crystal & space group & case & method & remark & result & experimental value \\
\hline
tetragonal BeZnPo2 & I-42d, tetragonal & - & r²SCAN & - & ΔEf -0.23 eV/atom & - \\
orthorhombic gallium(III) phosphate & Pbca, orthorhombic & - & HSE & - & calculated VBM–CBM gap 6.64 eV & GaPO4 (P3121): band gap = 7.1 eV \\
monoclinic Pd11Ag24Po & Cm, monoclinic & - & r²SCAN & - & mass density 10.90 g/cm^3; decomposition energy ΔEd (compound minus competing phases) 32 meV per atom; crystal binding energy relative to isolated atoms 3.28 eV/atom; electronic DOS g(EF) 0.27 per eV per atom & - \\
monoclinic Mo3Ga3Ge2As & C2, monoclinic & - & r2SCAN+rVV10 & - & mean atomic volume 14.9 A^3/atom & - \\
monoclinic NaLi2TaSi4O12 & C2, monoclinic & - & r²SCAN & - & mass density 3.83 g/cm^3; decomposition energy ΔEd (compound minus competing phases) 34 meV per atom; crystal binding energy relative to isolated atoms 6.13 eV/atom & - \\
monoclinic BaHo3O11H12F & Pm, monoclinic & - & a learned potential, on a structure that the potential relaxed and DFT didn't & - & volume after relaxation with a machine-learning interatomic potential instead of DFT 9.31 A^3/atom; formation energy from a machine-learning potential on its own relaxed structure without DFT relaxation -2.078 eV/atom; ML-potential decomposition energy (negative if stable, structure relaxed by the potential and not by DFT) 74 meV per atom & - \\
Zr4TaMoC2N2 & Pmma & - & r²SCAN & - & ΔEf -1.20 eV/atom & - \\
triclinic Na4Sb2O5 & P1, triclinic & - & r²SCAN & - & bulk elastic modulus 31 GPa & - \\
tetragonal Cu2BeSiTe4 & I-4, tetragonal & - & HSE & - & mean atomic volume 25.2 A^3/atom & - \\
hexagonal Sc3Ni7B2 & P63/mmc, hexagonal & (10-12) face, spin-restricted & r²SCAN & - & work function Φ 3.98 eV & - \\
BaPtSn & P213 & - & r²SCAN & - & bulk elastic modulus 57 GPa & - \\
hexagonal KLa3Te4 & P63/mmc, hexagonal & - & r2SCAN+rVV10 & - & modulus of elasticity in shear 19 GPa; E-modulus 49 GPa & - \\
Sc2WAl3 & P4332 & - & r²SCAN & - & ΔEf -0.27 eV/atom & - \\
hexagonal InAlO3 & P63/mmc, hexagonal & - & HSE & - & electron complexity factor (HSE06) 1; minimum eigenvalue of the electron effective mass tensor at the HSE06 level 0.30 mₑ; HSE06 electron effective mass along the heaviest direction 0.32 mₑ; minimum vertical separation between the two lowest conduction bands near the CBM (HSE06) 1.47 eV; assured electron complexity factor (HSE06) 1; assured DOS mass md* for electrons from HSE06 0.30 mₑ & - \\
orthorhombic SrCuO2 & Cmcm, orthorhombic & (101) face & r2SCAN+U+rVV10 & - & E_surf 1.02 J/m^2 & - \\
tetragonal Ni3Zn2Si & P4/mmm, tetragonal & (102) face, spin-restricted & r²SCAN & - & E_surf 1.64 J/m^2 & - \\
orthorhombic Cs5La12Ga18Ge10 & Pmm2, orthorhombic & - & r2SCAN+rVV10 & - & ΔEf -0.71 eV/atom & - \\
WAs2S2 & Pc & - & an optimally tuned hybrid with spin-orbit coupling & - & calculated VBM–CBM gap 1.24 eV & - \\
orthorhombic Sr4CuFeO8 & Cmmm, orthorhombic & - & r²SCAN & - & calculated VBM–CBM gap 0.00 eV & - \\
orthorhombic perovskite YGaO3 & - & (112) face & r²SCAN & - & E_surf 1.44 J/m^2 & - \\
FeGa3 & P42/mnm & (212) surface, no spin & r²SCAN & may be polar & E_surf 1.52 J/m^2 & - \\
monoclinic Ca2WTeO8 & P2, monoclinic & - & r²SCAN & - & calculated min. direct gap 3.30 eV & - \\
trigonal Ba5W4O15 & P-3m1, trigonal & (0001) face & r²SCAN & on (0001), next to O & adsorption energy ΔE_ads of H2 dissociated into neighboring fragments, calculated with r2SCAN 1.95 eV & - \\
orthorhombic BaCu3 & Pmmn, orthorhombic & - & r²SCAN & - & ΔEf -0.01 eV/atom & - \\
rhombohedral Cs4CaI6 & R-3c, rhombohedral & - & r2SCAN+rVV10 & - & bulk elastic modulus 12 GPa & - \\
rhombohedral CaMg4Te5 & R-3m, rhombohedral & - & evGW0 & - & calculated VBM–CBM gap 2.13 eV & - \\
monoclinic Y11PaTa3MoO28 & P2, monoclinic & - & r²SCAN & - & highest magnetic moment on any atom 1.58 Bohr magnetons; μ_0M_s 0.00 T; energy gain of the FM state over the most stable alternative spin configuration -1 meV per magnetic atom & - \\
monoclinic GdCuHg6Zn8Se8S8 & Cm, monoclinic & (31-1) face & r2SCAN+rVV10 & - & E_surf 0.49 J/m^2 & - \\
monoclinic In36GaBi35O & Cm, monoclinic & (001) face & r²SCAN & on the first side of (001), O next to Ga, H to Ga and O & energy barrier for H2O dissociation from the molecularly adsorbed state (r²SCAN) 0.31 eV; ETS(H2O dissociation, r²SCAN) -0.18 eV & - \\
hexagonal ZrAgZn & P63/mmc, hexagonal & (10-13) face & r²SCAN & - & work function Φ 3.95 eV & - \\
tetragonal Mg2FeIr5B2 & P4/mbm, tetragonal & V_Mg^{0} & r²SCAN & - & ΔM_tot per vacancy 0.03 Bohr magnetons & - \\
Cu2SnTe3 & Imm2 & - & r2SCAN+rVV10 & - & ΔEf -0.15 eV/atom & Cu2SnTe3 (phase not stated): formation enthalpy = -118.7 kJ/mol (298 K, EMF) \\